Simulation summary

Ta7VAu4 in I4mm, #107
functional: HSE06
calculated band gap: 0.0 eV

C6H16O14 in P-1, #2, at 8 GPa
functional: HSE06+D3
volume per atom: 6 A^3/atom
experimental value: C6H16O14 (P-1) at ambient pressure: volume 7.50 Å³/atom (295 K, diffraction)